Computed values

| compound | symmetry | case | functional | computed band gap E_g [eV] | expt. |
|---|---|---|---|---|---|
| trigonal lanthanum(III) oxide | P3̄m1, no. 164 | biaxial ε_∥ = -1.2%, (101̄0) plane | HSE06@PBE | 5.58 | unstrained La2O3 (P-3m1): band gap 5.9 eV |
| PbAl2ZrO6 | I-42m | at 5 GPa | PBE+rVV10L | 1.84 | - |
| fluorite TiO2 | Fm-3m | - | rSCAN | 1.48 | TiO2 (phase not stated): band gap 3.03 eV (0 K) |
| CdZnSSe | Amm2 | - | PBE | 0.00 | Cd0.5Zn0.5S0.5Se0.5 (wurtzite, P63mc): band gap 2.45 eV (film, 300 K, optical transmission) |
| Ni6GaBi | Pmm2 | +3% biaxial strain in the (010) plane | LDA | 0.00 | - |
| orthorhombic Cd₂HgF₆ (cadmium mercury fluoride) | Immm, no. 71 | biaxial ε_∥ = -1%, (100) plane | LDA | 1.79 | - |
| rhombohedral Li₂Co₃TaO₈ (lithium cobalt tantalum oxide) | R3̄m, no. 166 | uniaxial strain ε = -1% along [0001] | PBE | 0.89 | - |
| monoclinic H₄MgO₄Zn | C2/m, no. 12 | uniaxial strain ε = -0.75% along [010] | HSE06@PBE | 4.99 | - |
| hexagonal intermetallic Li₉Sn₄ | P6₃/mmc, no. 194 | - | PBE+D3 | 0.00 | - |
| TiSnS3Se | P3m1 | - | r2SCAN | 0.00 | - |
| BaZrGe2O7 | Imma | - | HSE06@PBE | 3.89 | - |
| SbTe₄V | - | 2D sheet | PBE | 0.00 | - |
| tetragonal SnZnO₂ (tin zinc oxide) | P4mm, no. 99 | external pressure of 1 GPa | LDA | 0.00 | - |
| Hf2TiSiO8 | I-4m2 | - | GW (G0W0 from PBE) | 6.14 | - |
| orthorhombic FNa₂Te₂Y | Cmmm, no. 65 | - | HSE06@PBE | 1.70 | - |
| monoclinic intermetallic Ag₃Cu₃Sn₂ | Pm, no. 6 | ε_biax = +2.4% in the (001) plane, all other strains zero | PBEsol | 0.00 | - |